{"formula": "trigonal Al3NPAs", "sg": "P3m1, trigonal", "case": "biaxially strained by -0.5% in the (11-20) plane", "xc": "HSE06 hybrid DFT", "calculated minimum direct energy gap [eV]": 0.211, "energy difference ΔE with respect to the unstrained lattice [meV per atom]": 0.753, "mean in-plane stress σ∥ (positive = tensile) [GPa]": -1.233}
{"formula": "orthorhombic Ba2Ta2O7", "sg": "Cmcm, orthorhombic", "case": "under 20 GPa", "xc": "HISS+SOC", "calculated minimum direct energy gap [eV]": 4.015}
{"formula": "monoclinic Sc2InAlN4", "sg": "Pm, monoclinic", "case": "under uniaxial strain of +2% in the [010] direction", "xc": "DSH", "calculated minimum direct energy gap [eV]": 3.598}
{"formula": "rhombohedral GaS", "sg": "R-3m, rhombohedral", "case": "+1.12% shear deformation between [1-100] and [0001]", "xc": "LDA (VWN)", "calculated minimum direct energy gap [eV]": 1.351, "experimental value": "GaS (3-layer polytype, R-3m): band gap = 2.55 eV (film, room-temperature photoluminescence)"}